Calculated properties

Q: What does DFT (PBEsol) give for In6P5As (Cm)?
A: The shortest interatomic contact is 2.536 Å.

Task: estimate the HSE06 hybrid DFT result for the (110) surface of rock-salt PbSe (Fm-3m) (17.6 Å film).
Answer: E_vac − E_VBM 5.06 eV

Task: estimate the r2SCAN meta-GGA result for pyrite-type magnesium ditelluride (Pa-3, #205).
Answer: volume per atom 29.6 Å³/atom
In experiments on it, the volume is 28.89 Å³/atom (diffraction).

Q: What does DFT (PBE) give for the (110) surface of TaTi (Pm-3m) (11.6 Å film)?
A: The surface energy γ is 1.94 J m-2.

Q: What does GLLB-SC give for a nanosheet of aluminum monoselenide (C2/m, #12) (1 layer)?
A: The mh* (harmonic average over directions) is 0.806 m₀.

Q: What does PET-OMat-S (machine-learned potential) give for the (111) surface of HfRh3 (Pm-3m) (9.0 Å film)?
A: The surface energy γ is 1.93 J m-2.

Q: What does PET-OMAD-S (machine-learned potential) give for lanthanum silver oxysulfide (P4/nmm, #129)?
A: The volume per atom is 18.4 Å³/atom.
As measured, it has a volume of 18.53 Å³/atom (diffraction).

Q: What does HSE06@PBE give for the (010) surface plane of Ga2Al3P2As3 (Cm, #8) (4.0 Å film)?
A: The calculated min. direct gap is 2.780 eV.

Q: What does DFT (PBEsol) give for Mg2HfSiO6 (R3, #146)?
A: The cell length a is 5.059 Å and the unit-cell parameter c is 13.49 Å.

Task: estimate the DFT (PBEsol) result for a Zr atom occupying a Ta lattice site (ZrTa) (6-fold site) in Ti3Ta3Al2C4 (P-3m1, #164) (1 in 12).
Answer: density of states N(E) averaged over approximately EF ± 0.4 eV 0.312 states/eV per atom

Q: What does PBE+D3 give for a Si atom occupying an As lattice site (SiAs) in InAl3AsPSb2 (Pmm2, #25) (1 in 4) (remark: doubtful: it includes the strain energy of another functional's geometry)?
A: The substitution energy is 1.63 eV.

Q: What does DFT (PBE) give for TiMo2 (P2_1/m, #11)?
A: The density of states N(E) averaged over approximately EF ± 0.2 eV is 0.877 states/eV per atom.

Task: estimate the DFT (PBE) result for the (111) surface plane of vacancy-ordered double perovskite potassium hexabromoplatinate(IV) (Fm-3m, #225) (12.2 Å film).
Answer: mean NN distance 2.735 Å, film thickness measured between the outermost atomic centers 9.008 Å and shortest interatomic contact 2.501 Å

Q: What does DFT (PBE) give for the (110) surface plane of CsCl-type cesium iodide (Pm-3m, #221) (6.6 Å film)?
A: The surface energy γ is 0.10 J m-2.

Q: What does DFT (PBEsol) give for the (100) surface plane of Cu2TlSe2 (I4/mmm, #139) (3.8 Å film)?
A: The mean NN distance is 2.454 Å, the film thickness measured between the outermost atomic centers is 2.685 Å and the shortest interatomic contact is 2.264 Å.

Q: What does DFT (PBEsol) give for a slab cut parallel to the (110) plane of indium arsenide (about 9 Å thick, with N for the outermost As)?
A: The E_vac − E_VBM is 4.84 eV.

Q: What does DFT (PBEsol) give for the (11-20) surface of Ge5Si2C (P3m1) (7.5 Å film) (remark: doubtful: the cells may differ in a second way, such as a distortion that only some of them made, so their differences needn't come from the stated change)?
A: The surface energy γ is 0.54 J m-2.

Q: What does DFT (PBEsol) give for zirconium titanate (Pmn2_1, #31)?
A: The cell length a is 3.894 Å, the cell parameter along the b axis is 6.240 Å, the unit-cell parameter c is 9.273 Å, the mass density is 2.994 g/cm^3, the mean NN distance is 1.884 Å and the shortest interatomic contact is 1.791 Å.
As measured, ZrTiO4 (orthorhombic, Pbcn) has a density of 5.15 g/cm³ (theoretical density from unit cell).

Task: estimate the DFT (PBEsol) result for Mg4ZnO5 (Immm, #71).
Answer: cell length a 2.989 Å, cell parameter along the b axis 4.221 Å and unit-cell parameter c 14.93 Å

Task: estimate the MACE-MPA-0 (machine-learned potential) result for the (11-20) surface of Cs2O (R-3m) (10.6 Å film).
Answer: surface energy γ 0.18 J m-2

Task: estimate the DFT-LDA result for a nanosheet of chromium silicon telluride (R-3, #148) (2 layers).
Answer: largest atomic spin magnetic moment 3.499 μ_B

Task: estimate the GFN1-xTB (tight binding) result for a Cl atom occupying a S lattice site (ClS) (site 2 of 7) in Mo4S7Se (Cm, #8) (14.3% Cl).
Answer: calculated occupied-unoccupied gap 0.000 eV

Q: What does DFT-LDA give for a neutral Sb vacancy defect (VSb) (site 1 of 3) in a sheet of BiSb3Se4Te2 (20-atom cell, from the pure elements) (remark: doubtful: it includes the strain energy of another functional's geometry)?
A: The E_form is 2.69 eV.

Task: estimate the DFT-LDA result for a neutral Cl vacancy in rhombohedral CrCl3 (R-3) (32-atom cell).
Answer: M_tot per cell 25 μ_B and largest atomic spin magnetic moment 3.539 μ_B

Q: What does DFT (PBEsol) give for the (010) surface plane of ZnSnAsP (Cc, #9) (8.1 Å film)?
A: The E_vac − E_VBM is 5.02 eV.

Task: estimate the DFT (PBEsol) result for NaLiTaNbO6 (R3, #146).
Answer: Debye temperature from elastic constants 500.9 K

Task: estimate the DFT (PBE) result for the (100) surface plane of TiWO5 (Pmn2_1, #31) (5.7 Å film).
Answer: calculated band gap 1.91 eV

Task: estimate the optB86b-vdW result for YCBr (C2/m, #12).
Answer: density of states N(E) averaged over approximately EF ± 0.2 eV 0.275 states/eV per atom

Q: What does SevenNet-l3i5 (machine-learned potential) give for InAlO3 (R-3c, #167)?
A: The volume per atom is 10.3 Å³/atom.

Q: What does PBE0@PBE give for the (10-10) surface plane of wurtzite zinc oxide (14.2 Å film)?
A: The conduction band minimum below the vacuum level is 4.63 eV.
Experimentally, the (10-10) surface of ZnO (P63mc) has an electron affinity of 4.6 eV ((10-10) face).

Task: estimate the DFT (PBE) result for the (11-20) surface plane of Al4As3Sb (R3m, #160) (8.3 Å film).
Answer: calculated band gap 0.97 eV

Q: What does DFT-LDA give for Bi substituting for S (site 1 of 6) in WMo3S6Se2 (Pm) (8.33% Bi) (remark: doubtful)?
A: The M_tot per cell is 0.213 μ_B and the largest atomic spin magnetic moment is 0.038 μ_B.